Computed values

orthorhombic ordered Sb₂Se₁.₅S₁.₅ in Pmc2₁, orthorhombic | QSGW | calculated VBM–CBM gap: 1.7 eV [observed: Sb2Se1.5S1.5 (alloy, Pnma): band gap = 1.33 eV (nanostructure, optical absorption)]
L12 TiPd3 in Pm-3m, (211) surface | r2SCAN | E_vac − E_F: 4.5 eV